DFT results

| Compound | Symmetry | System | measured | Theory | Remark | Computed minimum direct energy gap [eV] |
|---|---|---|---|---|---|---|
| trigonal Al₆SbAs₅ (10-10) surface | P31m | 18.3 Å film | - | revPBE | - | 1.459 |
| orthorhombic YAl₂N₃ (110) surface | Cmc2₁ | 15.0 Å film | - | rev-vdW-DF2 | - | 1.896 |
| indium arsenide | - | (110)-oriented film, about 9 Å thick, with N for the outermost As | - | HSE06@PBE | doubtful: the gap is so narrow that the bands may be crossed or inverted | 0.102 |
| rhombohedral Y₃In₂N₅ (11-20) surface | R-3m | 3.4 Å film | - | HSE06 | - | 1.536 |
| rhombohedral BiSbSeTe₂ | R3m | isolated sheet, 2 layers | - | HSE06@PBE | - | 0.785 |
| monoclinic ordered Si₀.₅Ge₀.₅ (001) surface | C2/c | 11.1 Å film, hydrogen-capped | - | HSE06@PBE | - | 1.752 |
| monoclinic Sn₂BiSb₃Te₈ | Cm | isolated sheet, 2 layers | - | HSE06@PBE | - | 0.603 |
| CdZnSSe | Pmc21 | (010) surface, 21.1 Å film | Cd0.5Zn0.5S0.5Se0.5 (wurtzite, P63mc): band gap = 2.43 eV (film, 300 K, optical transmission) | GLLB-SC | - | 2.394 |
| orthorhombic GeSi₅ (010) surface | Imm2 | 11.6 Å film, hydrogen-capped | - | HSEsol | - | 1.511 |
| 1T-SnSSe | - | - | - | LDA | - | 1.210 |
| beta-gallium selenide | - | - | smallest direct gap = 1.97 eV (powder, diffuse reflectance) | HSE06@PBE | - | 1.598 |
| monoclinic ordered In₀.₇₅Ga₀.₂₅Se | Pm | isolated sheet, 1 layer | - | HSE03 | - | 2.298 |
| orthorhombic PbGeSSe (010) surface | Pmn2₁ | 11.5 Å film | - | PBE | - | 1.114 |
| wurtzite AlN | P63mc | - | band gap = 6.28 eV | HSE06@PBE | - | 5.376 |
| rhombohedral BiSbSe₂Te | R3m | - | BiSbSe2Te (alloy, R-3m): band gap = 0.26 eV (5 K, onset of infrared transmittance) | HSE06 | - | 0.693 |
| indium phosphide (110) surface | - | 16.9 Å film | bulk InP (F-43m): band gap = 1.3 eV (300 K) | PBE | - | 0.896 |
| monoclinic ordered Ga₀.₅Al₀.₅As (010) surface | Cm | 10.0 Å film | - | LDA | - | 1.504 |
| monoclinic NaOH | P21/m | (010) surface, 5.1 Å film | - | HSE06@PBE | - | 4.098 |
| rhombohedral indium sulfide (10-11) surface | R-3c | 8.2 Å film | bulk In2S3 (β, tetragonal, spinel type, I41/amd): smallest direct gap = 2.03 eV | HSE06@PBE | - | 2.194 |
| silica | - | (0001)-oriented film, about 7 Å thick | - | PBE | - | 3.590 |
| titanium dioxide-II (100) surface | Pbcn | 9.1 Å film | bulk TiO2 (anatase, I41/amd): smallest direct gap = 3.5 eV | HSEsol | - | 3.913 |
| t-hafnium oxide (100) surface | - | 16.0 Å film | bulk HfO2 (phase not stated): smallest direct gap = 5.9 eV | HSE06@PBE | - | 5.425 |
| chalcopyrite AgGaS2 | I-42d | (110) surface, 6.1 Å film | bulk AgGaS2 (I-42d): band gap = 2.7 eV (77 K, photoluminescence excitation) | HSE06+D3(BJ)-ATM | - | 2.953 |
| thortveitite-type In2Ge2O7 | C2/m | (110) surface, 15.9 Å film | bulk In2Ge2O7 (C2/m): band gap = 4.43 eV | HSE06@PBE | - | 3.307 |
| zinc oxide (11-20) surface | - | 6.6 Å film | bulk ZnO (wurtzite, P63mc): band gap = 3.37 eV (bulk) | HSE06@PBE | - | 3.099 |
| trigonal magnesium germanium nitride (11-20) surface | P3m1 | 9.7 Å film | MgGeN2 (Pna21): band gap = 4.28 eV (film, optical transmittance) | PBE | - | 0.756 |
| tetragonal SnSi₂ (100) surface | I-4m2 | 8.2 Å film, hydrogen-capped | - | PBEsol | - | 0.723 |
| rhombohedral CdPSe₃ | R-3 | isolated sheet, 1 layer | - | LDA | - | 1.495 |
| trigonal GeSi₂ (11-20) surface | P3m1 | 3.9 Å film, hydrogen-capped | - | PBE | - | 2.134 |
| Pb4S2SeTe | R3m | (11-20) surface, 8.8 Å film | - | BLYP | - | 1.350 |
| wurtzite lithium chloride (10-10) surface | - | 13.6 Å film | bulk LiCl (NaCl structure, Fm-3m): band gap = 9.4 eV | HSE06 | - | 7.060 |
| Zn2SSe | P3m1 | (11-20) surface, 7.9 Å film | - | HSE06 | - | 3.413 |